Computed values

A (11-20) slab of Zn3CdSe2Te2 (P3m1) (8.4 Å thick film) was studied in DFT-LDA, where its ionization potential equals 5.60 eV. The (010) surface of Mn3ReO6 (P21/c) (10.5 Å film) was studied in r²SCAN (remark: not the ground state; doubtful), where its ionization potential equals 5.06 eV. Within DFT-LDA, the (100) surface of Na3CoO2 (P42/mnm) (13.9 Å film) is found to have an ionization potential of 2.30 eV. Within GGA-PBEsol, a (110) slab of SrKBr3 (Cmcm) (12.6 Å thick film) is found to have an ionization potential of 6.40 eV. The (010) surface of AuAsTe4 (C2/m) (6.3 Å film) was studied in HSE12s (remark: doubtful: this k-mesh is coarse for a metal), where its ionization potential equals 5.19 eV. Within rVV10, a sheet of CdSbI (P21/m) (2-layer stack) is found to have an ionization potential of 5.16 eV. A (100) slab of K2CN2 (C2/m) (10.9 Å thick film) was studied in TASK, where its ionization potential equals 3.08 eV. Within mBEEF, a (11-20) slab of InB3N4 (P3m1) (6.9 Å thick film) is found to have an ionization potential of 5.17 eV. Within DFT-LDA, a (010) slab of CdPb3SeTe3 (Cm) (4.4 Å thick film) is found to have an ionization potential of 5.04 eV. Within HISS, a (11-20) slab of LiNaO2 (P63/mmc) (8.2 Å thick film) is found to have an ionization potential of 5.36 eV. Within GGA-PBEsol, the (11-20) surface of RbTlS (P3m1) (4.3 Å film) is found to have an ionization potential of 3.65 eV. A (001) slab of orthorhombic TiCaO3 (8.0 Å thick film) was studied in DFT-LDA, where its ionization potential equals 6.41 eV. A (100) slab of anti-K2NiF4-type K4OBr2 (10.2 Å thick film) was studied in GGA-PBEsol, where its ionization potential equals 2.74 eV. A (11-20) slab of IrKF6 (R-3m) (7.6 Å thick film) was studied in HISS, where its ionization potential equals 9.65 eV. Measurements on SnS (Pnma) find an ionisation energy of 4.71 eV (single crystal, (100) face, XPS valence band edge and secondary electron cutoff). Within r²SCAN, a (100) slab of SnS (P4/nmm) (10.4 Å thick film) is found to have an ionization potential of 5.01 eV. Within r²SCAN, the (11-20) surface of LuCuO2 (R-3m) (6.8 Å film) is found to have an ionization potential of 4.22 eV. A (010) film of MgCaO2 (around 9 angstroms thick, outermost magnesium swapped out for copper) was studied in GGA-PBEsol, where its ionization potential equals 4.04 eV. A sheet of Bi3SbGa2Te9 (Cm) (1-layer-thick film) was studied in rVV10, where its ionization potential equals 5.17 eV. A (11-20) slab of Cd3MgS3Se (P3m1) (10.4 Å thick film) was studied in DFT-LDA, where its ionization potential equals 6.01 eV. A (11-20) slab of NiLaSb (P63/mmc) (4.4 Å thick film) was studied in HSEsol (remark: doubtful: this k-mesh is coarse for a metal), where its ionization potential equals 4.18 eV. As measured, BaO (Fm-3m) has an ionisation energy of 5 eV (photoemission threshold). A (11-20) slab of NiAs-type BaO (P63/mmc) (15.0 Å thick film) was studied in optB86b-vdW, where its ionization potential equals 2.36 eV. A (100) slab of CaSrSb (I4/mmm) (4.8 Å thick film) was studied in HSE12s, where its ionization potential equals 2.46 eV. A (010) slab of MnNaRb2O4 (P21/m) (11.9 Å thick film) was studied in r2SCAN+rVV10, where its ionization potential equals 3.80 eV. Within DFT-LDA, a sheet of CrS2 (R3m) (2-layer stack) (remark: doubtful) is found to have an ionization potential of 5.80 eV.